DFT results

crystal  symmetry  case  method  remark  highest optical phonon frequency at Γ [cm⁻¹]  experiment
Cu10CoNi  I4/mmm  -  PET-OMat-S (machine-learned potential)  without LO-TO splitting  257  -
Nb2Ta2CN2  Imm2  -  SevenNet-0 (machine-learned potential)  without LO-TO splitting  544  -
Hf4BN3  Pm-3m  -  DFT (PBEsol)  without LO-TO splitting  630  -
tetraarsenic triselenide (As4Se3)  R-3m  +0.75% uniaxial strain parallel to [1-100]  r2SCAN+D3(BJ)  without LO-TO splitting  285  -
Zr3C2S  P6_3/mmc  -  MACE-MPA-0 (machine-learned potential)  without LO-TO splitting  548  -
La2SeF2Cl2  R-3m  +2.4% uniaxial strain parallel to [1-100]  HSE06+D3(BJ)  without LO-TO splitting  327  -
delta′-niobium nitride  P6_3/mmc  -1.5% uniaxial strain parallel to [1-100]  HSE06 hybrid DFT  without LO-TO splitting  700  -
MgLuNS  P4/mmm  -  r2SCAN meta-GGA  without LO-TO splitting  412  -
HfNb2TaC4  P2/m  -  PET-OMat-S (machine-learned potential)  without LO-TO splitting  682  -
TiIn3  I4/mmm  -  optB88-vdW  without LO-TO splitting  178  -
Ga4BAs5  I-4  -  DFT (PBEsol)  without LO-TO splitting  567  -
TiCu2  P6/mmm  -  EAM (force field)  without LO-TO splitting  238  -
Pd4CuIn  P3m1  -  SevenNet-0 (machine-learned potential)  without LO-TO splitting  204  -
SiGe7  P-4m2  -3% uniaxial strain parallel to [110]  DFT-LDA  without LO-TO splitting  394  -
MgSc2Pd3  P4/mmm  at a pressure of 10 GPa  DFT (PBEsol)  without LO-TO splitting  326  -
beta-InSe  P63/mmc  +1% uniaxial strain along [1-100]  r2SCAN+D3(BJ)  without LO-TO splitting  227  unstrained InSe (P63/mmc): highest zone-centre phonon 227 cm⁻¹ (micro-Raman at room temperature)
Ca3GeF2  Cmcm  lattice fixed to that of Ca3SnF2  HSE06 hybrid DFT  without LO-TO splitting  393  -
VF5  P4/n  at 3 GPa  SevenNet-l3i5+D3(BJ) (machine-learned potential)  doubtful: it relaxed to a cell whose proportions differ from the given one's by over 8%; without LO-TO splitting  777  -
chalcopyrite magnesium silicon arsenide  -  applied [001]–[100] shear of +5.4%  r2SCAN meta-GGA  without LO-TO splitting  397  -
CaLa2TiO6  R3  -  r2SCAN meta-GGA  doubtful; without LO-TO splitting  695  -
Rh7Ga  Fm-3m  uniaxial strain ∥ [001]: +2.4%, transverse dimensions constant  HSE06 hybrid DFT  without LO-TO splitting  249  -
Sr2HfSnO6  C2/m  lattice fixed to that of Sr2TiSnO6  r2SCAN meta-GGA  without LO-TO splitting  876  -
NaLiAgAs  F-43m  -  DFT-LDA  without LO-TO splitting  297  -
Sn3TeSe8  R-3m  applied [11-20]–[0001] shear of +2.25%  r2SCAN+D3(BJ)  without LO-TO splitting  249  -